PBEsol run on orthorhombic ordered GaP0.25Sb0.75 (Amm2) finished: volume = 26.3 Å³ per atom
r2SCAN+D3(BJ) run on zircon-type HfSiO4, (001) in-plane biaxial strain of +3% finished: volume = 11.2 Å³ per atom; vs measured: unstrained HfSiO4 (I41/amd): volume = 10.73 Å³/atom (diffraction)
optB88-vdW run on hexagonal MoNiP2 (P63/mmc) finished: volume = 13.9 Å³ per atom
PET-OMat-S (machine-learned potential) run on cubic TiZn6O8 (Fm-3m), [111] axis strained uniaxially by -0.75% finished: volume = 10.8 Å³ per atom